| Compound | Space group | Case | Theory | Remark | Result | lab value |
|---|---|---|---|---|---|---|
| orthorhombic Sr2Ba2SiGe | Imma | - | MACE-MPA-0 (machine-learned potential) | - | volume per atom 38 Å^3/atom | - |
| WAl2 | P6422 | - | mBEEF | - | mean density of states in a window of roughly ±0.2 eV centred on E_F 0.725 states/eV per atom | - |
| tetragonal FeSbO4 | I41md | +2.4% biaxial strain in the (001) plane | r²SCAN | - | computed smallest direct gap 1.333 eV | - |
| tetragonal PtAl4Ga intermetallic | P4/mmm | on the lattice of PtAl4Si | HSE | - | mean density of states in a window of roughly ±0.2 eV centred on E_F 0.271 states/eV per atom | - |
| monoclinic Co4Pt5Ni intermetallic | P2/m | - | EAM (force field) | - | lowest zone-center optical phonon frequency (negative if imaginary) 47.33 1/cm | - |
| HfTa2N | Cmc21 | - | r²SCAN | - | ΔH_f -0.8 eV atom⁻¹ | - |
| monoclinic In6O3N2 | C2/m | - | GGA-PBEsol | - | ΔH_f -0.4 eV atom⁻¹ | - |
| tetragonal La2Pd2Sn intermetallic | P4/mbm | - | HSE | - | computed band gap E_g 0.0 eV | - |
| Ge4Si7C | P3m1 | +0.75% biaxial strain in the (0001) plane | HSE | - | computed band gap E_g 0.0 eV | - |
| monoclinic Mg2Cd2HgTe5 (magnesium cadmium mercury telluride) | Cm | +2% biaxial strain in the (001) plane | r²SCAN | - | computed smallest direct gap 1.291 eV | - |
| CrIrTe | Cmcm | - | MN12-SX | - | mean density of states in a window of roughly ±0.2 eV centred on E_F 0.176 states/eV per atom | - |
| Sr3SnGe5P6 | Cm | - | MS0 | doubtful: it includes the strain energy of another functional's geometry | ΔH_f -0.4 eV atom⁻¹ | - |
| Sc4P2SbAsO16 | Immm | +1.2% uniaxial strain along [010] | mBJ | - | computed band gap E_g 2.7 eV | - |
| monoclinic Cu2MnSiSSe3 | Cm | - | r²SCAN | - | largest atomic spin magnetic moment 4.359 μB; median energy of optical excitations 5.014 eV | - |
| tetragonal Fe3GeO4 | I-42m | - | GGA-PBEsol | not the ground state | ΔH_f -0.8 eV atom⁻¹ | - |
| tetragonal Ag4IrNiAl6 intermetallic | P4mm | - | SevenNet-l3i5 (machine-learned potential) | - | ΔH_f -0.4 eV atom⁻¹ | - |
| tetragonal MgHfO3 (magnesium hafnium oxide) | P4mm | - | MS2 | - | volume per atom 13 Å^3/atom | - |
| Co | Fm-3m | -1% uniaxial strain along [001] | WC | - | mean density of states in a window of roughly ±0.2 eV centred on E_F 1.135 states/eV per atom; Fermi velocity averaged over the Fermi surface 3.764 10⁵ m/s; degree of spin polarisation around E_F -73.59 %; largest atomic spin magnetic moment 1.686 μB | Co (cubic close-packed (fcc), nanocrystalline, Fm-3m): ordered moment 1.8 μB (film, 21.6 nm, for Co, 300 K, SQUID magnetometry) |
| Sr2CdGeN | P21/m | -3% biaxial strain in the (001) plane | GGA-PBEsol | - | volume per atom 23 Å^3/atom | - |
| Ag2BiSbO4 | C2 | on the lattice of K2BiSbO4 | r²SCAN | - | computed smallest direct gap 1.486 eV | - |
| rhombohedral B2PAs | R3m | +2.4% biaxial strain in the (10-10) plane, other dimensions held | GGA-PBEsol | - | static dielectric constant 10 | - |
| A15 V3Ga | Pm-3n | - | WC | - | computed band gap E_g 0.0 eV | band gap 0 eV (β, Cr3Si type, a metal, no gap) |
| tetragonal ZnLuAlTe4 (zinc lutetium aluminum telluride) | I-4 | - | revPBE0 | - | computed smallest direct gap 3.623 eV | - |
| TiNi3 | Pmmn | - | r2SCAN+rVV10 | - | volume per atom 11 Å^3/atom | TiNi3 (P63/mmc): volume 11.67 Å³/atom (diffraction) |